We ran BEEF-vdW on Al₄Ni₂CoFeIr₄Zr₄ (I-42m, #121) (+4.5% biaxial strain parallel to (001)) and found that its net moment is 0.09 μB per atom.

When UTcC2 (Pnma) (+1.5% shear strain between [001] and [100]) is calculated with HSE06, the calculated band gap is 0.00 eV.

We ran PBE+U on FeMnGeO₄ (Imma, #74) and found that its net moment is 0.00 μB per atom.

We ran HSE06 on Ga₇P₆Sb (R3m, #160) (remark: doubtful: it includes the strain energy of another functional's geometry) and found that its energy of formation is -0.43 eV per atom.

When Li₂TeF₆ (P-31c, #163) is calculated with HSE06, the energy of formation is -2.47 eV per atom.

We ran PBEsol on MgPb₂Se₃ (Immm, #71) and found that its energy of formation is -0.74 eV per atom.

When CrTi₃HfC₅ (R3m, #160) is calculated with OFR2, the energy of formation is -0.79 eV per atom.

When ScIrCoSi (F-43m) is calculated with PBEsol, the bulk modulus is 206 GPa.

We ran r2SCAN on Mo4GaGeC2 (P-6m2) (-4.5% uniaxial strain along [0001]) and found that its lattice constant a is 3.168 Å, its lattice constant c is 12.16 Å, its density is 8.644 g/cm³, its mean distance to the nearest neighbour is 2.262 Å, its shortest distance from Ge to its first shell of neighbours is 2.638 Å and its longest distance from Ge to its first shell of neighbours is 2.638 Å.

When HgMn₅S₄Se₂ (P3m1, #156) (in the unit cell of Cd₅HgS₄Se₂) is calculated with HSE06, the mean distance to the nearest neighbour is 2.555 Å and the mean distance from the Mn site to its 4 nearest neighbours is 2.580 Å.

We ran HSE06 on TiCoCl₆ (R-3, #148) and found that its calculated band gap is 2.90 eV.

When Ga₄InN₂As₃ (Imm2, #44) is calculated with PET-OMat-S (machine-learned potential), the elastic Debye temperature is 340.5 K.

When Mg₂Be₄SeTe₅ (Cm, #8) (at 2 GPa) is calculated with r2SCAN (remark: doubtful), the hole mass (harmonic mean over directions) is 0.394 m_e.

We ran PET-MAD-S 1.6 (machine-learned potential) on InCuAgY₃Al₃ (P-6, #174) (remark: without LO-TO splitting) and found that its top optical phonon is 300 cm⁻¹.

When pyrite-type SnO₂ (shear strain of +2.25% between the [110] and [001] directions) is calculated with PBEsol, the mean electron mass is 0.13 electron masses. As measured, unstrained SnO2 (P42/mnm) has an electron mass of 0.3 m_e (density-of-states).

We ran PET-OMat-S (machine-learned potential) on AlPt₃Mg₄ (P4/mmm, #123) and found that its energy of formation is -0.68 eV per atom.

We ran r2SCAN on γ-MnS (at 1.5 GPa) (remark: not the ground state) and found that its net moment is 2.50 μB per atom.

When RuFeCo4 (Pmmm) is calculated with PBEsol+SOC, the net moment is 1.21 μB per atom.

When HgAg₂SiSTe₃ (Cm, #8) is calculated with HSE06, the mean electron mass is 0.15 electron masses.

We ran mBJ on SiN₂ (Pa-3, #205) (+1.2% biaxial strain parallel to (001)) and found that its calculated band gap is 6.22 eV.

When NiCo₂RuGe₂ (P3m1, #156) is calculated with PET-OMat-S (machine-learned potential) (remark: without LO-TO splitting), the top optical phonon is 269 cm⁻¹.

When GaCuSr (P6₃/mmc, #194) is calculated with PBEsol (remark: without LO-TO splitting), the top optical phonon is 182 cm⁻¹.

When IrCaO₃ (P6₃22, #182) (at 2 GPa) is calculated with r2SCAN, the calculated band gap is 0.00 eV. In the lab, IrCaO3 (post-perovskite, Cmcm) at ambient pressure shows a band gap of 0.34 eV (resistivity).

When Pd₈YLa₃Cd₄ (R-3m, #166) is calculated with PET-OMat-S (machine-learned potential), the bulk modulus is 69 GPa.